1. Cr-Ir compound CrIr₃ [No. 221], +3% uniaxial strain along [111]: MACE-MPA-0 (machine-learned potential) (remark: without LO-TO splitting) highest-frequency Γ mode without LO–TO splitting 182 cm-1
2. VRu2Si [Fm-3m], at 2.5 GPa: r²SCAN (remark: not the ground state; without LO-TO splitting) highest-frequency Γ mode without LO–TO splitting 306 cm-1
3. cubic zinc telluride, +3% shear strain between [001] and [110]: GGA-PBEsol (remark: without LO-TO splitting) highest-frequency Γ mode without LO–TO splitting 184 cm-1 [lab value: unstrained ZnTe (zinc blende, F-43m): highest zone-centre phonon 177 cm⁻¹ (single crystal, 300 K, off-resonance Raman)]
4. tantalum zinc carbide Ta₂ZnC [No. 160]: GGA-PBEsol (remark: without LO-TO splitting) highest-frequency Γ mode without LO–TO splitting 699 cm-1
5. rock-salt TaC [Fm-3m], -1% biaxial strain in the (110) plane: GGA-PBEsol (remark: without LO-TO splitting) highest-frequency Γ mode without LO–TO splitting 596 cm-1
6. Ta-Ti compound Ta₂Ti₅ [No. 139]: HSE (remark: without LO-TO splitting) highest-frequency Γ mode without LO–TO splitting 238 cm-1
7. GeSi10C [P3m1], -2% biaxial strain in the (0001) plane: GGA-PBEsol (remark: without LO-TO splitting) highest-frequency Γ mode without LO–TO splitting 717 cm-1
8. Ba-Au compound BaAu [No. 194]: HSE (remark: without LO-TO splitting) highest-frequency Γ mode without LO–TO splitting 132 cm-1
9. Nb-Mo-Ru compound Nb₃MoRu₂ [No. 123]: GGA-PBEsol (remark: without LO-TO splitting) highest-frequency Γ mode without LO–TO splitting 247 cm-1
10. WCrN [P4/nmm]: HSE12s (remark: without LO-TO splitting) highest-frequency Γ mode without LO–TO splitting 604 cm-1
11. Li2BaSrSb2 [P-3m1], on the lattice of Li2BaCaSb2: r²SCAN (remark: without LO-TO splitting) highest-frequency Γ mode without LO–TO splitting 362 cm-1
12. indium gallium aluminum antimonide InGa₂AlSb₄ [No. 82]: GGA-PBEsol (remark: without LO-TO splitting) highest-frequency Γ mode without LO–TO splitting 299 cm-1
13. In₂GaBBi₂Sb₂ [No. 25]: PET-OMAD-S (machine-learned potential) (remark: without LO-TO splitting) highest-frequency Γ mode without LO–TO splitting 498 cm-1
14. V2GaC [P63/mmc], +3% biaxial strain in the (0001) plane, other dimensions held: GGA-PBEsol (remark: without LO-TO splitting) highest-frequency Γ mode without LO–TO splitting 680 cm-1
15. Cu3ScS4 [Cmmm]: GGA-PBEsol (remark: without LO-TO splitting) highest-frequency Γ mode without LO–TO splitting 339 cm-1
16. RbMgN₃O₆ [No. 146]: r²SCAN (remark: without LO-TO splitting) highest-frequency Γ mode without LO–TO splitting 1415 cm-1